First-principles data

WRuSi (P31m), neutral missing Si atom (VSi) (9-fold site), cell size N_atoms = 27 | r2SCAN meta-GGA (remark: doubtful: the average over energy may be far from the value at the Fermi level itself, and can even change the other way) | DOS near E_F (about ±0.4 eV) 0.781 states/eV per atom
Ba4SeS3 (Pm-3m) | PBEsol+D3 | volume 32.3 A^3/atom
PtCuAl(010) surface (Ima2), 13.1 Å slab | RPBE (remark: doubtful: it includes the strain energy of another functional's geometry) | specific surface energy 1.11 J m-2
rocksalt YAs(001) surface, 8.7 Å slab | DFT (PBEsol) (remark: doubtful) | workfunction 4.04 eV
Ga2TeSe (P-3m1), sheet, 1 layer thick | PET-OMAD-S+D3(BJ) (machine-learned potential) | E_f -0.26 eV atom⁻¹
TiWO5 (Pmn21), (100) surface, 7.6 Å film | DFT (PBE) | specific surface energy 0.43 J m-2
YInGeSiO7 (P1) | DFT (PBE) | mixing enthalpy with respect to Cm Y2GeSiO7 and Cm In2GeSiO7 2.517 meV atom⁻¹
BaIn2Al2 (Imm2), (010) surface, 4.7 Å film | PET-OMAD-S (machine-learned potential) | specific surface energy 0.66 J m-2
AlAsO4 (P3121) | DFT (PBEsol) | E_f -1.96 eV atom⁻¹; vs experimental value: formation enthalpy -1431.1 kJ/mol (298.15 K)
Li3Sb (Fm-3m), (110) surface, 13.9 Å film | optB88-vdW | theoretical minimum direct band gap 1.124 eV; vs experimental value: Li3Sb (Fm-3m): smallest direct gap 3.1 eV (film, optical)
GaAl3O6(11-20) surface (R-3), 9.7 Å slab | DFT (PBE) (remark: doubtful: it includes the strain energy of another functional's geometry) | specific surface energy 1.48 J m-2
InGa3N3As (Cm) | PET-OMAD-S (machine-learned potential) (remark: doubtful: the cell and its end members may not have kept one structure) | mixing enthalpy with respect to Cm In4N3As and Cm Ga4N3As 48.17 meV atom⁻¹